At the GW (G0W0@PBE) level, orthorhombic ordered Sn0.5Ge0.5O2 (No. 65) shows a calculated min. direct gap of 2.698 eV.
At the MACE-MPA-0+D3(BJ) (machine-learned potential) level, chalcopyrite copper indium diselenide (-3% uniaxial strain parallel to [001]) shows a V/N of 24.3 A^3/atom. When unstrained CuInSe2 (I-42d) is measured, the volume is 24.26 Å³/atom (diffraction).
At the DFT (PBEsol) level, ilmenite CdSnO3 (R-3) (+3% biaxial strain in the (11-20) plane) (remark: doubtful) shows a hole conductivity effective mass (directional harmonic mean) of 2.338 m₀ and an E_strained − E_unstrained of 13.59 meV per atom.
At the DFT (PBEsol) level, TiMo (Cmmm) shows a density of states N(E) averaged over approximately E_F ± 0.2 eV of 1.139 states/eV per atom, a ⟨v_F⟩ of 4.635 10⁵ m/s, a VRH shear modulus G of 51.09 GPa, a VRH Young's modulus of 140.7 GPa, a polycrystalline Poisson's ratio ν (Hill average) of 0.377 and a longitudinal acoustic velocity (polycrystalline average) of 5.767 km s⁻¹.